Calculated properties

MACE-MPA-0 (machine-learned potential) run on In4PAsSb2 [I-42m, no. 121] finished: average volume per atom = 32.0 A^3/atom
GFN1-xTB (tight binding) run on Zr2Se [P63/mmc, no. 194], (11-20) in-plane biaxial strain of +0.5% (remark: doubtful: it relaxed to a cell whose proportions differ from the given one's by over 8%) finished: average volume per atom = 27.1 A^3/atom; vs experiment: unstrained Zr2Se (Pnnm): volume = 19.91 Å³/atom (diffraction)